Formula & Space group & Case & Method & Cell volume per atom [Å^3/atom] & observed \\
\hline
1T-palladium diselenide & - & - & DFT-HSE06 & 20 & PdSe2 (Pbca): volume 21.20 Å³/atom (diffraction) \\
tetragonal Pb5S2SeTe2 & I4mm, #107 & under 1.5 GPa pressure & DFT-PBEsol & 29 & - \\
triclinic Cu4W3NbTi4 & P-1, #2 & under 2.5 GPa pressure & DFT-PBEsol & 14 & - \\
rhombohedral GeBi2Se2Te2 & R-3m, #166 & under 4 GPa pressure & r2SCAN+rVV10 & 26 & - \\
cubic aluminium nitride (AlN) & F-43m, #216 & under 9 GPa pressure & vdW-DF-cx & 10 & AlN (P63mc) at ambient pressure: volume 10.43 Å³/atom (diffraction) \\
NaRuBiSbO6 & R3 & -1.2% biaxial strain in the (0001) plane & CHGNet 0.3.0 (machine-learned potential) & 14 & - \\
SrPbZr3O8 & Cm & - & MACE-MPA-0 (machine-learned potential) & 16 & - \\
ramsdellite titanium(IV) oxide & Pnma, #62 & ε_[001] = +1.2%, uniaxial & PET-OMat-S (machine-learned potential) & 12 & unstrained TiO2 (Pnma): volume 11.43 Å³/atom (diffraction) \\